Within PET-OMat-S (machine-learned potential), hexagonal RhCu [P-6m2] is found to have an arithmetic mean of the Voigt and Reuss shear moduli of 69.36 GPa, a Hill-averaged Young's modulus of 184.9 GPa, an elastic stiffness constant C<sub>11</sub> of 311.5 GPa, an elastic stiffness constant C<sub>12</sub> of 146.9 GPa, an elastic stiffness constant C<sub>13</sub> of 114.5 GPa and an elastic stiffness constant C<sub>33</sub> of 291.9 GPa.
Within DFT (PBE), orthorhombic Pb<sub>2</sub>HfSnO<sub>6</sub> [Pmm2] is found to have a volume of 14.5 A^3/atom.
Within r2SCAN meta-GGA, tetragonal Sr<sub>2</sub>PbSnO<sub>6</sub> [P4/mmm] (remark: doubtful: it includes the strain energy of another functional's geometry) is found to have an E<sub>f</sub> of -2.16 eV atom⁻¹.
Within LDA (VWN), CrNi3 [R-3m] (-2.4% biaxial strain in the (0001) plane) is found to have a computed E<sub>g</sub> of 0.00 eV.
WNbCN [Pm] was studied in r2SCAN meta-GGA, where its lattice constant a equals 5.290 Å, its unit-cell parameter b equals 3.029 Å, its c lattice constant equals 5.985 Å, its D<sub>calc</sub> equals 10.84 g/cm^3, its mean nearest-neighbour (NN) spacing equals 2.043 Å and its cell angle beta (conventional cell) equals 104.8 deg.
orthorhombic Cs<sub>2</sub>Sn<sub>2</sub>PtS<sub>4</sub> [Fmmm] was studied in SCAN (remark: doubtful: it includes the strain energy of another functional's geometry), where its E<sub>f</sub> equals -0.66 eV atom⁻¹.
trigonal CoNiTe<sub>2</sub> [P-3m1] was studied in r2SCAN meta-GGA, where its volume equals 17.8 A^3/atom.
monoclinic ordered Ge<sub>0.75</sub>Si<sub>0.25</sub>O<sub>2</sub> [C2] (under biaxial strain of +2% in the (001) plane) was studied in DFT (PBEsol), where its volume equals 15.1 A^3/atom.
orthorhombic CaCO<sub>3</sub> [Pnma] (under biaxial strain of +2% in the (010) plane) was studied in DFT (PBE), where its lattice constant a equals 6.801 Å, its unit-cell parameter b equals 8.402 Å, its c lattice constant equals 4.633 Å, its D<sub>calc</sub> equals 2.511 g/cm^3, its mean nearest-neighbour (NN) spacing equals 1.516 Å and its shortest C–X distance (X in the first shell) equals 1.295 Å. When CaCO3 (Pnma) is measured, a = 5.743, b = 4.962, c = 7.969 Å (diffraction, on the paper's own axes). When unstrained CaCO3 (aragonite, Pnma) is measured, the density is 2.95 g/cm³.
Within DFT-LDA, tetragonal InAgTi<sub>2</sub>O<sub>6</sub> [I-42m] is found to have a directionally averaged hole effective mass (harmonic mean) of 2.078 m_0.
Within HSE06 hybrid DFT, tetragonal ordered Cd<sub>0.5</sub>Hg<sub>0.5</sub>Te [P-4m2] (at p = 1 GPa) is found to have a computed min. direct gap of 0.658 eV.
Within HSEsol, monoclinic Y<sub>2</sub>HfTiO<sub>7</sub> [C2/m] (C2/m ordering, 100% unlike pairs) is found to have a computed E<sub>g</sub> of 5.83 eV.
cubic K<sub>2</sub>TaSbO<sub>6</sub> [Fm-3m] (at p = 9 GPa) was studied in MACE-MPA-0 (machine-learned potential), where its volume equals 12.4 A^3/atom.
rhombohedral TaNbCN [R3m] was studied in MACE-MPA-0 (machine-learned potential), where its E<sub>f</sub> equals -0.82 eV atom⁻¹.
Pd2Ni6GeSi3 [Pm] was studied in SevenNet-l3i5 (machine-learned potential), where its K<sub>0</sub> equals 151 GPa.
Within r2SCAN+rVV10, SnCdO2 [P4mm] is found to have a conduction-band effective mass of 0.33 m_0.
Within PBE+U, Eu3La2Ir3Al2 [I213] is found to have a volume of 25.3 A^3/atom.
trigonal RuCo<sub>5</sub> [P-3m1] was studied in SevenNet-l3i5 (machine-learned potential), where its volume equals 11.6 A^3/atom.
h-BN was studied in DFT-LDA, where its computed E<sub>g</sub> equals 3.33 eV. In experiments on it, the band gap is 6.4 eV (hexagonal, approximate).
CsAu [Pm-3m] (-1.5% uniaxial strain along [111]) was studied in optB88-vdW, where its directionally averaged hole effective mass (harmonic mean) equals 0.163 m_0, its E(ε) − E(0) equals 0.938 meV/atom and its stress along the uniaxial loading direction (positive for tension) equals -0.528 GPa.
wurtzite InN [P63mc] was studied in WC (remark: without LO-TO splitting), where its ω<sub>max</sub>(Γ) equals 559 cm-1. Experimentally, InN (F-43m) has a highest zone-centre phonon of 457 cm⁻¹ (film, Raman scattering).
Within DFT (PBE), M'-YTaO4 [P2/c] (remark: doubtful: it includes the strain energy of another functional's geometry) is found to have an E<sub>f</sub> of -3.32 eV atom⁻¹. Measurements on it find a formation enthalpy of -2067 kJ/mol (M' monoclinic, powder, 298 K, oxide melt solution calorimetry with literature oxide enthalpies).
Ba6SrV10 [R-3m] was studied in DFT (PBE), where its E<sub>f</sub> equals 0.74 eV atom⁻¹.
cubic IrPt [Pm-3m] was studied in DFT (PBEsol), where its DOS within ~0.2 eV of E<sub>F</sub> equals 1.514 states/eV per atom, its average band velocity magnitude at E<sub>F</sub> equals 3.600 10⁵ m/s and its relative energy vs. the Cmmm polymorph equals 188.9 meV/atom.